| Compound | Space group | System | experimental value | Theory | Remark | Result |
|---|---|---|---|---|---|---|
| RbKZnTe (rubidium potassium zinc telluride) | F-43m | - | - | DD-r2SCANH | - | calculated band gap 2.7 eV |
| RbIn<sub>2</sub>TiCl<sub>6</sub> (rubidium indium titanium chloride) | R3 | - | - | PBEsol+SOC | - | magnetic moment 0.1 μB/atom |
| Cu<sub>2</sub>Se (copper selenide) | Cmcm | - | - | DFT (LDA) | - | density of states within about 0.2 eV of the Fermi level 0.072 states/eV per atom |
| intermetallic TaIrCu<sub>4</sub> | F-43m | - | - | optB88-vdW | - | Poisson's ratio (Hill average) 0.316; longitudinal speed of sound in a polycrystal 5.117 km/s; transverse speed of sound in a polycrystal 2.653 km/s; elastic Debye temperature 377.5 K |
| VZrPt<sub>2</sub>S<sub>8</sub> (vanadium zirconium platinum sulfide) | P3m1 | at 1.5 GPa | - | r2SCAN+D3(BJ) | - | lattice constant a 3.518 Å; lattice constant c 20.79 Å; density 5.876 g/cm³; mean distance to the nearest neighbour 2.422 Å; shortest distance from V to its first shell of neighbours 2.405 Å; longest distance from V to its first shell of neighbours 2.418 Å |
| AlSr<sub>2</sub>BaO<sub>4</sub>F | I4/mcm | -2.4% biaxial strain in the (110) plane, other dimensions held | - | r2SCAN+D3(BJ)-ATM | - | calculated band gap 5.2 eV |
| tetragonal La2TbAg | I4/mmm, #139 | - | - | MACE-MPA-0 (machine-learned potential) | - | bulk modulus 37 GPa |
| CaMgZn2Al2 | P-3m1 | - | - | SevenNet-0 (machine-learned potential) | - | formation energy -0.2 eV/atom |
| tetragonal UPd2Pb2 | I4/mmm, #139 | - | - | DFT-PBEsol | - | formation energy 0.2 eV/atom |
| Ge<sub>9</sub>C<sub>7</sub> | P3m1 | - | - | r2SCAN+rVV10 | - | density of states within about 0.4 eV of the Fermi level 0.227 states/eV per atom |
| In<sub>3</sub>GaAl<sub>2</sub>As<sub>6</sub> (indium gallium aluminum arsenide) | C222 | - | - | SevenNet-l3i5 (machine-learned potential) | without LO-TO splitting | highest zone-center phonon 324 cm-1 |
| La2Sc2In2O | I4/mmm | - | - | DFT-HSE06 | - | calculated band gap 0.0 eV |
| fcc Co | - | - | saturation moment per atom 1.75 μB (fcc, 0 K) | LDA (VWN) | - | magnetic moment 1.6 μB/atom |
| intermetallic WCo<sub>7</sub> | Fm-3m | - | - | rVV10 | - | formation energy 0.1 eV/atom |
| Sr<sub>2</sub>TiSnO<sub>6</sub> (strontium titanium tin oxide) | Fm-3m | - | - | PBEsol+U | - | calculated band gap 3.4 eV |
| ScIrCoGe (scandium iridium cobalt germanide) | F-43m | at 20 GPa | - | optB88-vdW | - | density of states within about 0.2 eV of the Fermi level 0.333 states/eV per atom; mean Fermi velocity 4.193 10⁵ m/s; spin polarisation near the Fermi level 75.82 %; largest spin moment on one atom 0.885 μB |
| Ag2HgSnS2Se2 | P1 | P1 order with 67% unlike pairs | - | DFT-PBEsol | - | formation energy -0.2 eV/atom |
| InZnPTe | R3m | - | - | MACE-MPA-0+D3(BJ) (machine-learned potential) | without LO-TO splitting | highest zone-center phonon 312 cm-1 |
| Co<sub>3</sub>Zr<sub>4</sub>As<sub>6</sub>P<sub>2</sub> | P-4m2 | - | - | DFT-PBE | - | lattice constant a 3.813 Å; lattice constant c 17.30 Å |
| 1T-ZrS<sub>2</sub> | - | - | band gap 1.68 eV (1T octahedral layered) | DFT (LDA) | - | calculated band gap 0.4 eV |
| HfZr2S3Te3 | Cm | - | - | rev-vdW-DF2 | - | density of states within about 0.2 eV of the Fermi level 0.181 states/eV per atom |
| Pd<sub>4</sub>Nb<sub>4</sub>Si<sub>3</sub>Ge | Pm | -3.6% uniaxial strain along [010] | - | PET-OMAD-S (machine-learned potential) | - | volume 15 Å³/atom |
| Hf<sub>3</sub>S<sub>4</sub>Te<sub>2</sub> | P-3m1 | - | - | rev-vdW-DF2 | - | volume 24 Å³/atom |
| InSiTe<sub>3</sub> | C2/m | - | - | rev-vdW-DF2 | - | volume 32 Å³/atom |